Calculated properties

DFT (r2SCAN) run on monoclinic Cs₂CuB₂O₅ (#9) finished: magnetization M = 0.00 μB per atom
DFT (PBE) run on ZrGeTe (P4/nmm) finished: average volume per atom = 23.4 Å3/atom; vs lab value: volume = 21.42 Å³/atom (diffraction)
DFT (PBE) run on orthorhombic ZrWZn (#74) finished: bulk modulus = 156 GPa
r2SCAN+D3 run on orthorhombic Bi₂O₂(TeO₃) (#36) finished: ΔEf = -1.27 eV atom⁻¹
r2SCAN+U run on tetragonal HgFeOF₂ (#98) finished: largest atomic magnetic moment = 4.00 μB, net magnetization = 0.00 T, energy of the lowest non-ferromagnetic order relative to the ferromagnetic state = -128 meV per magnetic atom
DFT (r2SCAN) run on Rb2GeBr4 (I4/mmm) finished: magnetization M = 0.00 μB per atom
DFT (r2SCAN) run on K6CuSi2O8 (P-1) finished: crystal density = 2.78 g/cm³, decomposition energy (negative if stable) = -7 meV per atom, cohesive energy = 4.60 eV atom⁻¹
DFT (PBE) run on tetragonal GdAu₆Si₂ (#139) finished: ΔEf = -0.36 eV atom⁻¹
hybrid DFT (HSE06) run on monoclinic Cs₃BiCl₆ (cesium hexachlorobismuthate(III)) (#14) finished: theoretical band gap = 5.06 eV
DFT (PBEsol) run on cubic Ti₃PbH (#221) (remark: the magnetic order is undecided) finished: largest atomic magnetic moment = 0.13 μB, net magnetization = 0.12 T, absolute spin polarisation at the Fermi level = 14 %, energy of the lowest non-ferromagnetic order relative to the ferromagnetic state = 2 meV per magnetic atom
DFT (r2SCAN) run on tetragonal PuAu₂Si₂ (#139) finished: average volume per atom = 18.7 Å3/atom; vs lab value: volume = 18.42 Å³/atom (diffraction)
hybrid DFT (HSE06) run on monoclinic InAlTe₃ (#9) finished: theoretical band gap = 1.69 eV